tetragonal NpCuSbO in P4/nmm was studied in DFT (PBEsol), where its mass per unit volume equals 10.67 g/cm3, its average distance from each atom to its closest neighbor equals 2.435 angstrom, its a equals 3.933 angstrom, its c-axis length equals 8.820 angstrom and its average distance from the Sb site to its 4 nearest neighbors equals 2.580 angstrom.
orthorhombic Fe<sub>5</sub>Sn intermetallic in Cmmm was studied in DFT (PBEsol), where its mass per unit volume equals 8.870 g/cm3, its average distance from each atom to its closest neighbor equals 2.449 angstrom, its a equals 3.048 angstrom, its lattice parameter b equals 12.03 angstrom, its c-axis length equals 4.066 angstrom and its average distance from the Sn site to its 8 nearest neighbors equals 2.581 angstrom.
Within r2SCAN+rVV10, monoclinic MnS<sub>6</sub>F<sub>2</sub> in C2/m (antiferromagnetic order between adjacent (110) planes) is found to have a mass per unit volume of 2.892 g/cm3 and an average distance from each atom to its closest neighbor of 2.081 angstrom.
Within r2SCAN+D3(BJ), Si6H22N2O6P2 in P21/c is found to have a mass per unit volume of 1.387 g/cm3, an average distance from each atom to its closest neighbor of 1.328 angstrom, an a of 5.935 angstrom, a lattice parameter b of 8.826 angstrom, a c-axis length of 17.26 angstrom and a lattice angle β of the conventional cell of 93.70 °.
cubic AgNi<sub>4</sub>Sn intermetallic in F-43m was studied in DFT (PBEsol), where its mass per unit volume equals 9.862 g/cm3, its average distance from each atom to its closest neighbor equals 2.531 angstrom, its a equals 6.773 angstrom and its average distance from the Ni site to its 6 nearest neighbors equals 2.395 angstrom.
cubic Sn<sub>3</sub>ZrO (tin zirconium oxide) in Pm-3m was studied in DFT (r2SCAN), where its mass per unit volume equals 7.545 g/cm3, its average distance from each atom to its closest neighbor equals 2.530 angstrom, its a equals 4.672 angstrom and its average distance from the Sn site to its 2 nearest neighbors equals 2.336 angstrom.
tetragonal KNaSe (potassium sodium selenide) in P4/nmm was studied in DFT (r2SCAN), where its mass per unit volume equals 2.710 g/cm3, its average distance from each atom to its closest neighbor equals 3.041 angstrom, its a equals 4.733 angstrom, its c-axis length equals 7.716 angstrom and its average distance from the Na site to its 4 nearest neighbors equals 2.909 angstrom.
Within DFT (r2SCAN), orthorhombic SnZn<sub>4</sub>O<sub>5</sub> (tin zinc oxide) in Immm is found to have a mass per unit volume of 6.891 g/cm3, an average distance from each atom to its closest neighbor of 2.097 angstrom, an a of 3.054 angstrom, a lattice parameter b of 4.512 angstrom, a c-axis length of 16.10 angstrom and an average distance from the Sn site to its 6 nearest neighbors of 2.418 angstrom.
Within DFT (r2SCAN), AlRu7 in P2/m is found to have a mass per unit volume of 11.14 g/cm3, an average distance from each atom to its closest neighbor of 2.647 angstrom, an a of 4.617 angstrom, a lattice parameter b of 2.702 angstrom, a c-axis length of 8.922 angstrom and a lattice angle β of the conventional cell of 100.4 °.
When Au (P63/mmc) is measured, a = 2.9, c = 4.88 Å (diffraction). When Au (native gold, Fm-3m) is measured, the density is 19.3 g/cm³. 2H-Au was studied in DFT (PBEsol), where its mass per unit volume equals 19.22 g/cm3, its average distance from each atom to its closest neighbor equals 2.860 angstrom, its a equals 2.860 angstrom, its c-axis length equals 4.805 angstrom and its average distance from the Au site to its 12 nearest neighbors equals 2.888 angstrom.
trigonal TaSn<sub>2</sub>Se<sub>4</sub>Te<sub>2</sub> in P3m1 was studied in r2SCAN+D3(BJ), where its mass per unit volume equals 6.787 g/cm3, its average distance from each atom to its closest neighbor equals 2.772 angstrom, its a equals 3.737 angstrom, its c-axis length equals 20.02 angstrom and its average distance from the Sn site to its 6 nearest neighbors equals 2.755 angstrom.
rhombohedral MgZn<sub>6</sub>S<sub>7</sub> (magnesium zinc sulfide) in R3m was studied in DFT (r2SCAN), where its mass per unit volume equals 3.810 g/cm3, its average distance from each atom to its closest neighbor equals 2.338 angstrom, its a equals 3.834 angstrom, its c-axis length equals 65.85 angstrom and its average distance from the Mg site to its 4 nearest neighbors equals 2.404 angstrom.
monoclinic Ag<sub>2</sub>ZnSnSe<sub>2</sub>Te<sub>2</sub> in C2 was studied in DFT (r2SCAN), where its mass per unit volume equals 5.798 g/cm3, its average distance from each atom to its closest neighbor equals 2.586 angstrom, its a equals 14.17 angstrom, its lattice parameter b equals 6.034 angstrom, its c-axis length equals 6.005 angstrom and its lattice angle β of the conventional cell equals 114.9 °.
Within hybrid DFT (HSE06), rhombohedral MgCdHg<sub>2</sub>Se<sub>4</sub> (magnesium cadmium mercury selenide) in R3m (R3m configuration, 30% heteroatomic pairs) is found to have a mass per unit volume of 6.202 g/cm3, an average distance from each atom to its closest neighbor of 2.634 angstrom, an a of 4.330 angstrom and a c-axis length of 84.46 angstrom.
Within DFT (r2SCAN), Ni3Ga2Se2 in R-3m is found to have a mass per unit volume of 7.377 g/cm3, an average distance from each atom to its closest neighbor of 2.378 angstrom, an a of 5.185 angstrom, a c-axis length of 13.73 angstrom and an avg. 1NN shell distance (Ga site) of 2.793 angstrom.
BaBi2PdO5 in P4/mbm was studied in hybrid DFT (HSE06), where its mass per unit volume equals 9.152 g/cm3, its average distance from each atom to its closest neighbor equals 2.201 angstrom, its a equals 6.713 angstrom, its c-axis length equals 5.973 angstrom and its average distance from the Bi site to its 8 nearest neighbors equals 2.542 angstrom.
Within DFT (r2SCAN), monoclinic Ca<sub>3</sub>La<sub>6</sub>BC<sub>2</sub>Pb<sub>3</sub> in C2/m is found to have a mass per unit volume of 6.319 g/cm3, an average distance from each atom to its closest neighbor of 2.789 angstrom, an a of 12.68 angstrom, a lattice parameter b of 7.405 angstrom, a c-axis length of 9.013 angstrom and a lattice angle β of the conventional cell of 90.81 °.
Within DFT (r2SCAN), In4B2N3As3 in P3m1 is found to have a mass per unit volume of 5.979 g/cm3, an average distance from each atom to its closest neighbor of 2.049 angstrom, an a of 3.202 angstrom, a c-axis length of 23.38 angstrom and an average distance from the B site to its 4 nearest neighbors of 1.983 angstrom.
Within DFT (r2SCAN), Al7N5P2 in R3m is found to have a mass per unit volume of 2.991 g/cm3, an average distance from each atom to its closest neighbor of 1.950 angstrom, an a of 3.262 angstrom, a c-axis length of 57.99 angstrom and an avg. 1NN shell distance (Al site) of 1.950 angstrom.
monoclinic Sr<sub>4</sub>MgZn<sub>3</sub>Ge<sub>4</sub> (strontium magnesium zinc germanide) in C2/c was studied in DFT (r2SCAN), where its mass per unit volume equals 4.738 g/cm3, its average distance from each atom to its closest neighbor equals 2.798 angstrom, its a equals 8.833 angstrom, its lattice parameter b equals 15.31 angstrom, its c-axis length equals 9.963 angstrom and its lattice angle β of the conventional cell equals 116.3 °.
tetragonal WNi<sub>2</sub> intermetallic in I4/mmm was studied in DFT (r2SCAN), where its mass per unit volume equals 13.70 g/cm3, its average distance from each atom to its closest neighbor equals 2.504 angstrom, its a equals 3.069 angstrom, its c-axis length equals 7.754 angstrom and its average distance from the W site to its 10 nearest neighbors equals 2.546 angstrom.
Measurements on SbF3 (Ama2) at ambient pressure find a density of 4.42 g/cm³ (single crystal, X-ray density, X-ray diffraction). Within HSE06+D3, SbF3 in P63 (at 4 GPa) is found to have a mass per unit volume of 5.070 g/cm3, an average distance from each atom to its closest neighbor of 1.998 angstrom and an average distance from the Sb site to its 3 nearest neighbors of 1.998 angstrom.
Within DFT (r2SCAN), rhombohedral LiRuS<sub>3</sub> (lithium ruthenium sulfide) in R-3 is found to have a mass per unit volume of 3.923 g/cm3, an average distance from each atom to its closest neighbor of 2.365 angstrom, an a of 6.260 angstrom, a c-axis length of 15.28 angstrom and an average distance from the S site to its 5 nearest neighbors of 2.555 angstrom.
Within r2SCAN+rVV10, monoclinic H<sub>4</sub>ZnO<sub>2</sub>F<sub>2</sub> in C2/m is found to have a mass per unit volume of 3.224 g/cm3, an average distance from each atom to its closest neighbor of 1.247 angstrom, an a of 6.253 angstrom, a lattice parameter b of 7.525 angstrom, a c-axis length of 3.110 angstrom and a lattice angle β of the conventional cell of 101.1 °.
tetragonal YScZn<sub>6</sub> intermetallic in P4/mmm was studied in DFT (r2SCAN), where its mass per unit volume equals 6.177 g/cm3, its average distance from each atom to its closest neighbor equals 2.868 angstrom, its a equals 4.173 angstrom, its c-axis length equals 8.123 angstrom and its average distance from the Zn site to its 12 nearest neighbors equals 2.925 angstrom.
Within DFT (r2SCAN), PdAu2In6 in C2/c is found to have a mass per unit volume of 9.537 g/cm3, an average distance from each atom to its closest neighbor of 2.782 angstrom, an a of 7.980 angstrom, a lattice parameter b of 13.79 angstrom, a c-axis length of 7.988 angstrom and a lattice angle β of the conventional cell of 109.5 °.
triclinic CoCu<sub>2</sub>Sb<sub>8</sub> (cobalt copper antimonide) in P-1 was studied in DFT (PBEsol), where its mass per unit volume equals 7.467 g/cm3, its average distance from each atom to its closest neighbor equals 2.553 angstrom, its a equals 5.356 angstrom, its lattice parameter b equals 6.780 angstrom, its c-axis length equals 7.370 angstrom and its average distance from the Cu site to its 7 nearest neighbors equals 2.819 angstrom.
AgZnNbO4 in I-4 was studied in hybrid DFT (HSE06), where its mass per unit volume equals 4.627 g/cm3, its average distance from each atom to its closest neighbor equals 1.938 angstrom, its a equals 5.224 angstrom, its c-axis length equals 8.684 angstrom and its average distance from the Nb site to its 4 nearest neighbors equals 1.842 angstrom.
Within r2SCAN+rVV10, trigonal Co<sub>3</sub>NiAl<sub>4</sub> intermetallic in P3m1 is found to have a mass per unit volume of 5.604 g/cm3, an average distance from each atom to its closest neighbor of 2.490 angstrom, an a of 2.661 angstrom, a c-axis length of 16.59 angstrom and an average distance from the Ni site to its 12 nearest neighbors of 2.562 angstrom.
ScFe2AlO6 in P4/mmm was studied in DFT (r2SCAN), where its mass per unit volume equals 4.517 g/cm3, its average distance from each atom to its closest neighbor equals 2.007 angstrom, its a equals 5.268 angstrom, its c-axis length equals 3.704 angstrom and its average distance from the Sc site to its 12 nearest neighbors equals 2.595 angstrom.
Within DFT (r2SCAN), tetragonal Au<sub>2</sub>CuIn intermetallic in I4/mmm is found to have a mass per unit volume of 14.00 g/cm3, an average distance from each atom to its closest neighbor of 2.842 angstrom, an a of 4.224 angstrom, a c-axis length of 7.610 angstrom and a minimum pair distance r<sub>min</sub> around Au sites of 2.842 angstrom.
Within DFT (r2SCAN), rhombohedral Au<sub>4</sub>Co<sub>3</sub>IrTe<sub>8</sub> (gold cobalt iridium telluride) in R-3m is found to have a mass per unit volume of 8.949 g/cm3, an average distance from each atom to its closest neighbor of 2.576 angstrom, an a of 7.747 angstrom, a c-axis length of 23.32 angstrom and an average distance from the Au site to its 2 nearest neighbors of 2.593 angstrom.